First-principles data

formula & symmetry & case & theory & remark & result & expt. \\
\hline
CsCuCl2 & Cmcm & - & TPSS & doubtful & mh* (harmonic average over directions) 2.539 m_e & - \\
Ge2Si & P3m1 & +2% uniaxial strain along [11-20], other dimensions held & PBEsol & - & E(ε) − E(0) 3.930 meV per atom; axial stress under uniaxial loading (tensile positive) 2.888 GPa & - \\
beta-quartz SiO₂ & - & at 2.5 GPa & PBE & doubtful & mh* (harmonic average over directions) 2.754 m_e & - \\
CoNi₃GeSi₃ & Pm & under biaxial strain of +2% in the (010) plane & PBEsol & - & volume per atom 12.1 Å³/atom & - \\
hexagonal GaTe & P6₃/mmc & - & LDA & - & density of states within about 0.2 eV of the Fermi energy 0.018 states/eV per atom & - \\
SnSi₃ & Fmm2 & - & PBE & - & formation energy per atom 0.19 eV/atom & - \\
4H-SiC & P6₃mc & - & RPBE & - & volume per atom 10.7 Å³/atom & SiC (R3m): volume = 10.33 Å³/atom (diffraction) \\
fluorite-type CoSi₂ & Fm3̄m & - & r2SCAN & - & bulk elastic modulus 197 GPa & CoSi2 (Fm-3m): bulk modulus = 158 GPa (298 K, 660 A film on Si(100), from fitted C11 and C12, Brillouin scattering) \\
LaAuAl₃ & I4mm & - & LDA & - & volume per atom 19.9 Å³/atom & - \\
B2 PdCu & - & - & MS2 & - & calculated E_gap 0.00 eV & band gap = 0 eV (metallic, no gap) \\
CdZnTe₂ & P3m1 & at 3 GPa & r2SCAN & - & calculated E_gap 1.50 eV & - \\
wurtzite AlSb & P63mc & -1.5% uniaxial strain along [0001] & GW (G₀W₀@PBE) & - & calculated E_gap 1.41 eV & unstrained AlSb (F-43m): band gap = 1.63 eV (300 K) \\